DFT results

With PET-OMat-S (machine-learned potential), we obtain for Hf2SiMoN4 (P4mm) a volume of 10.9 Å³/atom.

Calculations on trigonal AlB3N3As (No. 156) (at a pressure of 1 GPa) with PBE+D3(BJ) yield a volume of 10.7 Å³/atom.

Calculations on tetragonal Sr2ZnN2 (No. 139) with PET-MAD-S 1.6 (machine-learned potential) yield a volume of 18.9 Å³/atom. Measurements on it find a volume of 19.24 Å³/atom (diffraction).

Calculations on tetragonal Zn2SeS (No. 115) (-1% equibiaxial strain in (001)) with Stillinger-Weber (force field) yield a volume of 21.3 Å³/atom.

With PET-OMat-S (machine-learned potential), we obtain for CuInSe2 (R3m) (+1% uniaxial strain along [11-20]) a volume of 25.4 Å³/atom. Measurements on unstrained CuInSe2 (I-42d) find a volume of 24.29 Å³/atom (diffraction).

Calculations on cubic CsO4Cl (F-43m) (+2.4% biaxial strain in the (111) plane) with DFT (PBE) yield a volume of 22.5 Å³/atom. When unstrained CsO4Cl (F-43m) is measured, the volume is 21.01 Å³/atom (diffraction).

Calculations on cubic Ga3O4 (No. 227) (uniaxial strain ε = +0.8% along [001]) with DFT (PBE) yield a volume of 11.4 Å³/atom.

With PET-OMat-S (machine-learned potential), we obtain for Cd3Zn2S5 (R3m) (+2% uniaxial strain along [11-20]) a volume of 23.9 Å³/atom.

With SevenNet-l3i5+D3(BJ) (machine-learned potential), we obtain for trigonal MgZnSe2 (No. 156) a volume of 24.4 Å³/atom.

With SevenNet-0 (machine-learned potential), we obtain for monoclinic GeSi2 (No. 12) a volume of 21.4 Å³/atom.

With PET-OMat-S (machine-learned potential), we obtain for TaTiSi2 (Cmmm) (-2% biaxial strain in the (001) plane) a volume of 15.1 Å³/atom.

With DFT (PBE), we obtain for orthorhombic Cd3SSe2 (No. 71) a volume of 22.6 Å³/atom.

Calculations on monoclinic Ge2Si5C5 (No. 8) (at a pressure of 8 GPa) with DFT-LDA yield a volume of 11.9 Å³/atom.

Calculations on tetragonal Sr2TiSnO6 (No. 87) with AM05 yield a volume of 12.6 Å³/atom.

Calculations on rhombohedral Co3PO4F3 (No. 146) with PBE+U yield a volume of 15.3 Å³/atom.

Calculations on SnSiO4 (Pmma) with r2SCAN meta-GGA yield a volume of 22.1 Å³/atom.

With r2SCAN meta-GGA, we obtain for orthorhombic CdHgSeTe (No. 25) a volume of 32.3 Å³/atom.

Calculations on rhombohedral Pt3PdFe3 (No. 146) with DFT (PBEsol) yield a volume of 13.7 Å³/atom.

Calculations on orthorhombic Ba4HfV3O12 (No. 65) with PBE+U yield a volume of 13.4 Å³/atom.

Calculations on tetragonal AgCuIn4 (No. 97) (uniaxial strain ε = +3% along [001]) with r2SCAN+D3(BJ) yield a volume of 20.6 Å³/atom.

Calculations on TaWMo3As5 (P3m1) with DFT (PBEsol) yield a volume of 16.1 Å³/atom.

Calculations on rhombohedral Bi (R-3m) with PW91 yield a volume of 37.0 Å³/atom. Measurements on it find a volume of 35.39 Å³/atom (diffraction).

Calculations on In2Al5As5Sb2 (R3m) with DFT (PBE) yield a volume of 27.0 Å³/atom.

Calculations on tetragonal Hf2ZrTiO8 (No. 115) (at a pressure of 6 GPa) with DFT (PBE) yield a volume of 10.7 Å³/atom.